Calculated properties

Task: estimate the HSE06 result for GeBi4Te7 [P-3m1].
Answer: theoretical maximum bandgap in the neighbourhood of the Fermi energy 0.719 eV and theoretical HOMO-LUMO energy gap ΔEHL 0.719 eV
In experiments on it, the band gap is 0.17 eV (layered, alternating Bi2Te3 quintuple and GeBi2Te4 septuple layers, PbBi4Te7 type, single crystal, 23 K, ARPES).

Q: What does HSE06@PBE give for the boron nitride(1 1 0) surface [F-43m] (11.5 Å slab)?
A: The theoretical smallest direct gap is 4.512 eV.
Experiment gives BN (hexagonal layered, P63/mmc) a smallest direct gap of 6.36 eV (film, 300 K, photocurrent excitation spectroscopy).

Task: estimate the LDA result for an isolated sheet of HfSSe [P3m1] (3-layer stack).
Answer: theoretical smallest direct gap 1.389 eV

Q: What does r2SCAN give for RuPt [P4/mmm] (-1.6% biaxial strain in the (001) plane)?
A: The density of states within about 0.4 eV of the Fermi energy is 1.243 states/eV per atom.

Task: estimate the SCAN result for Sn_{Sb} in BiSbSe3 [R3m] (site fraction 1/7) (remark: doubtful: it includes the strain energy of another functional's geometry).
Answer: energy of substitution -0.07 eV

Q: What does r2SCAN+rVV10 give for HfTiSSe3 [P3m1]?
A: The density of states within about 0.4 eV of the Fermi energy is 0.138 states/eV per atom.

Q: What does PET-OMat-S (machine-learned potential) give for PdTe2 [Pa-3]?
A: The atomic volume is 24.9 Å3/atom.
In experiments on PdTe2 (P-3m1), the volume is 23.90 Å³/atom (113 K, diffraction).

Q: What does PET-OMAD-S (machine-learned potential) give for CsPbICl2 [P4/mmm]?
A: The modulus of rigidity (Hill average) is 6.56 GPa, the E_Hill is 17.78 GPa, the Γ-point frequency of the computational cell's topmost phonon branch is 116.6 cm^-1, the Poisson's ratio (Hill) is 0.355, the longitudinal sound speed in the polycrystalline material is 2.546 km/s and the polycrystalline transverse sound velocity is 1.208 km/s.